Calculated properties

zircon-type lutetium(III) phosphate by DD-r²SCANH with spin-orbit coupling => DD-r²SCANH direct–fundamental gap difference E$_g$,dir − E$_g$ 0.00 eV
Sc-Ga compound ScGa$_2$ (Cmmm, no. 65) by r²SCAN+rVV10 (remark: with most of the surface rearranged) => elongation of the equilibrium crystal shape 1.03, flatness of the minimum-surface-energy crystal shape 1.16, largest {hkl} Wulff area fraction 21 %, weighted surface energy of the Wulff shape 1.37 J/m^2, formation energy of a 5-nanometer particle -0.404 eV per atom, particle sphericity from the Wulff construction 0.95
hafnium pentatelluride (Cmcm, no. 63) by r²SCAN+rVV10 => heat of formation -0.50 eV per atom
Ba$_3$Sb$_2$O$_8$ (01$\bar{1}$8) (R$\bar{3}$m, no. 166) by r²SCAN => surface energy γ 0.67 J/m^2
AgHg2AlSe4 (I-4) by r²SCAN+rVV10 => crystal density 6.66 g/cm^3, energy relative to competing phases 22 meV/atom, energy of cohesion 2.86 eV per atom
olivine dimagnesium silicate by HSEsol => mean atomic volume 10.1 Å^3/atom [experiment: volume = 10.34 Å³/atom (296 K, diffraction)]
zirconium platinum carbide Zr$_3$PtC (Pnma, no. 62), (0 0 1) surface by r²SCAN+rVV10 => surface energy γ 2.44 J/m^2
Ba-Pd-Hg compound BaPd$_3$Hg$_2$ (P6/mmm, no. 191) by r²SCAN => rigidity modulus 37 GPa, Young's modulus 98 GPa
lithium lead chloride Li$_2$Pb$_5$Cl$_{12}$ (C2/m, no. 12) by r²SCAN+rVV10 => rigidity modulus 11 GPa, Young's modulus 30 GPa
UPt2Zn4 (P42/mnm) by r²SCAN => maximum local magnetic moment 2.41 μ_B, saturation magnetic polarisation J$_s$ 0.00 T, abs(P(E$_F$)) 0.00 %, energy change from FM to the most stable non-FM ordering -9 meV per magnetic atom
silver zinc gallium telluride AgZnGaTe$_3$ (Cm, no. 8) by QSGW => minimum direct band gap (QSGW) 1.44 eV
scandium tantalum carbide Sc$_5$TaC$_4$ (C2/m, no. 12) by r²SCAN => heat of formation -0.68 eV per atom
copper(II) tetracyanonickelate (Cmcm, no. 63) by r²SCAN+rVV10 => maximum local magnetic moment 0.70 μ_B, saturation magnetic polarisation J$_s$ 0.00 T, energy change from FM to the most stable non-FM ordering -1 meV per magnetic atom
Mn$_2$Te$_3$O$_8$ (C2/c, no. 15) by r²SCAN => crystal density 5.06 g/cm^3, energy relative to competing phases 25 meV/atom, energy of cohesion 4.17 eV per atom
Na$_2$RbBN$_2$ (I4/mmm, no. 139) by HSE06 => calculated E$_{gap}$ 3.21 eV
orthorhombic beryllium silicon nitride (Pna2$_1$, no. 33) by SCAN => total magnetic moment per atom 0.00 μB/atom
Mn6Au(P3O10)(P2O7)2 (P21/m) by r²SCAN+U => compression modulus 98 GPa
Hf-Co-Al compound Hf$_2$CoAl$_8$ (P4/mmm, no. 123) by r²SCAN => rms electron velocity at the Fermi level 6.20 10⁵ m/s, plasma energy along the a direction 5.23 eV, unscreened plasma frequency along b 5.23 eV, plasma frequency along the c axis 2.25 eV
Gd-Ga compound GdGa (Cmcm, no. 63), (0 1 0) surface by r²SCAN => WF 2.83 eV
OsAsSe (0 1 0) (P2$_1$/c, no. 14) by r²SCAN => surface energy γ 1.35 J/m^2
CdSiN$_2$ (Pna2$_1$, no. 33), face: (1 0 0), atoms: as cut by a search for surface states (r²SCAN) => calculated portion of the bandgap spanned by surface states 1.69 eV, calculated energy by which filled surface states extend into the bandgap 0.78 eV, calculated intrusion of empty surface bands into the bulk gap 0.91 eV
sodium zinc orthosilicate (Pc, no. 7) by r²SCAN => total magnetic moment per atom 0.00 μB/atom
NaTaN2 (R-3m) by r²SCAN+rVV10 => rigidity modulus 111 GPa, Young's modulus 267 GPa
AlZnSbTe (R3m, no. 160) by HSE06 => calculated smallest direct gap 2.05 eV, calculated band gap including spin-orbit coupling 1.81 eV
thallium thorium fluoride TlThF$_5$ (P2$_1$/c, no. 14) by r²SCAN => total magnetic moment per atom 0.00 μB/atom
Li6TlPb (R-3m) by r²SCAN+rVV10 => compression modulus 27 GPa
ε-Ti2N (P42/mnm) by r²SCAN+rVV10 => rigidity modulus 123 GPa, Young's modulus 312 GPa
CaSnSe2 (P4/mmm) by r²SCAN+rVV10 => compression modulus 55 GPa
ordered HgI$_{1.75}$Br$_{0.25}$ (P$\bar{1}$, no. 2) by r²SCAN+rVV10 => mean atomic volume 39.4 Å^3/atom
lanthanum titanium oxide La$_4$Ti$_3$O$_{12}$ (R$\bar{3}$, no. 148) by r²SCAN0 => calculated smallest direct gap 5.73 eV, crystal density 6.42 g/cm^3, energy relative to competing phases 7 meV/atom [experiment: band gap = 3.95 eV (powder, diffuse reflectance onset)]
Ba16AsO15 (Im-3m) by r²SCAN0 => maximum local magnetic moment 0.53 μ_B, saturation magnetic polarisation J$_s$ 0.00 T
La2NiO4 (Cmce), interstitial Fe by r²SCAN+U => relaxation volume of one Fe interstitial 21.0 Å³, ΔM$_{tot}$ of the cell on adding one Fe atom 2 μ_B